{"compound": "indium tellurate", "space_group": "P321", "method": "HSE06", "theoretical band gap [eV]": 3.17}
{"compound": "cadmium zinc sulfide (Cd4ZnS5)", "space_group": "R3m", "method": "HSE06", "theoretical band gap [eV]": 2.23}
{"compound": "BaSe3", "space_group": "P-421m", "method": "HSE06", "theoretical band gap [eV]": 1.90, "experiment": "band gap 1.6 eV (powder, optical absorption edge)"}
{"compound": "iron(II,III) oxide", "space_group": "Imma", "method": "r2SCAN+U", "theoretical band gap [eV]": 0.46}
{"compound": "praseodymium pentaphosphide", "space_group": "P21/m", "method": "HSE06", "remark": "4f levels left out", "theoretical band gap [eV]": 0.53}
{"compound": "calcium cadmium oxide (Ca2CdO3)", "space_group": "P-3m1", "method": "HSE06", "theoretical band gap [eV]": 3.92}
{"compound": "spinel ZnGa2O4", "space_group": "Fd-3m", "method": "HSE06", "theoretical band gap [eV]": 4.40}
{"compound": "BaHg2Tl2", "space_group": "P42/mnm", "method": "r2SCAN+rVV10", "theoretical band gap [eV]": 0.00}